Computed values

- Ca3LaTi4O12 [Pm, #6], F_O defect (site 4 of 8), site fraction 1/24: r2SCAN+D3(BJ)-ATM electronic DOS in a window of about ±0.4 eV centered on the Fermi energy 0.279 states/eV per atom
- Ru2Si(100) [C2/m, #12], 4.9 Å thin film: HSE06 hybrid DFT calculated energy gap 0.0 eV
- CoPtNiAl3 [P4/mmm, #123], Pd_Ni defect, site fraction 1/8: DFT (PBEsol) electronic DOS in a window of about ±0.4 eV centered on the Fermi energy 0.447 states/eV per atom
- Li2PdTeO6 [R3, #146], Te_Pd⁰ defect, 40 atoms/cell: HSE06 hybrid DFT average outward displacement of the defect's nearest neighbors 0.127 Å, maximum atomic displacement in the host lattice 0.384 Å
- Ta4Cr7Mo [C2221, #20], dopant pair: middle: DFT (PBEsol) electronic DOS in a window of about ±0.4 eV centered on the Fermi energy 1.052 states/eV per atom, pair association energy (negative favors association) -0.052 eV
- Be8PO7 [Cc, #9], dopant pair: middle: PBEsol+SOC net magnetic moment of the simulation cell (spin only) 1.999 μB, maximum spin magnetic moment on a single atom 0.326 μB, largest orbital moment magnitude on any atom 0.001 μB
- Ga8Se5S3 [P3m1], Ge substituting for Ga (site 2 of 8), 1 in 24: r2SCAN+D3(BJ) cell length a 3.702 Å, c 31.70 Å, ⟨d⟩ from the doped site to its 4 NNs 2.470 Å, ΔV/V (per-atom volumes) 0.425 %
- zhangpeishanite (BaFCl), (100) surface plane, 10.9 Å thin film: DFT (PBEsol) specific surface energy 0.5 J/m²
- Hf5Co2Au [I4/mcm], neutral Au-on-Co antisite, 32-atom cell: HSEsol electronic DOS in a window of about ±0.4 eV centered on the Fermi energy 0.642 states/eV per atom
- Si5C [Cmc21, #36], V_C⁰ defect, 60-site supercell, μ_C at the C-rich limit: PET-MAD-S 1.6 (machine-learned potential) formation enthalpy 0.5 eV
- CsAlC2O6 [R-3, #148], Al_i⁰ defect, 40 atoms/cell: HSE06 hybrid DFT maximum atomic displacement in the host lattice 1.292 Å
- In2AlPAs2(100) [I-4m2, #119], 4.2 Å thin film: TPSS calculated energy gap 1.8 eV
- BaCaCuAl [R3m, #160], Ni_Al defect, site fraction 1/7: HSE06 hybrid DFT ΔE_sub 0.4 eV
- AgCu9 [Pmmm, #47], V_Cu⁰ defect (site 3 of 5), 40-site supercell, μ_Cu at the Cu-rich limit: r2SCAN meta-GGA formation enthalpy 0.8 eV
- Ti2Co3Ga(10-10) [P-3m1, #164], 10.6 Å thin film: DFT (PBEsol) net magnetic moment μ 0.1 μB/atom
- In2Al(001) [C2/c, #15], 11.1 Å thin film: HSE06 hybrid DFT calculated energy gap 0.0 eV
- La5Ga2(001) [C2/c, #15], 8.7 Å thin film: mBEEF (remark: doubtful: it includes the strain energy of another functional's geometry) specific surface energy 0.7 J/m²
- InGa3TeSe3 [P3m1, #156], In_Te⁰ defect, 32 atoms/cell: DD-RSH-CAM (remark: doubtful: the moment doesn't fit the electron count, so bands are partly filled on this k-mesh) calculated HOMO-LUMO gap 0.000 eV, net magnetic moment of the simulation cell (spin only) 0.500 μB, maximum spin magnetic moment on a single atom 0.127 μB
- Ba2Cd [I4/mmm, #139]: OFR2 (remark: doubtful: it includes the strain energy of another functional's geometry) formation energy per atom -0.2 eV atom⁻¹
- In2PSb(010) [Cm, #8], 4.4 Å thin film: DFT-LDA (remark: doubtful: it includes the strain energy of another functional's geometry) specific surface energy 0.5 J/m²
- Ag2Cr2TiSe6(10-10) [P-31m, #162], 16.3 Å thin film: DFT (PBEsol) specific surface energy 0.6 J/m²
- ScPtGa [P31m], Ge substituting for Ga, 1 in 9: SevenNet-0 (machine-learned potential) ΔE_sub 0.0 eV
- Zr3Ti2N5 [C2/m, #12], W_Zr defect (site 1 of 2), site fraction 1/15: MACE-MPA-0 (machine-learned potential) ΔE_sub 2.9 eV
- ZrSnTe4 [Cmc21, #36], 2D sheet, 1-layer: rev-vdW-DF2 cleaving energy 0.4 J/m²
- MgNb4O10 [P1]: HSE06 hybrid DFT calculated largest spacing between adjacent energy levels near the Fermi level 2.689 eV, calculated HOMO-LUMO gap 1.282 eV
- Pd2Te2SeS [P21, #4], S_Te⁰ defect (site 1 of 2), 24 atoms/cell: r2SCAN+rVV10 average outward displacement of the defect's nearest neighbors -0.100 Å, maximum atomic displacement in the host lattice 0.168 Å
- Bi2Te3 [R3m], sheet, 3 layers: r2SCAN+D3(BJ) cleaving energy 0.3 J/m²
- delta2-MoN: HSE06 hybrid DFT cell volume per atom 10 Å³/atom [measured: MoN (P63mc): volume = 10.01 Å³/atom (diffraction)]
- Ca2Au3Zn4Sn [C222, #21], In_Au defect (8-fold site), site fraction 1/9: GAM electronic DOS in a window of about ±0.4 eV centered on the Fermi energy 0.410 states/eV per atom
- Li2H6PtO6 [P-3]: MACE-MPA-0+D3(BJ) (machine-learned potential) cell volume per atom 7 Å³/atom
- Sc3GaAlN5(010) [Imm2, #44], 4.4 Å thin film: DFT (PBEsol) CBM depth below vacuum 2.9 eV
- TbB6(111) [Pm-3m, #221], 7.1 Å thin film: PET-OMat-S (machine-learned potential) specific surface energy 1.4 J/m²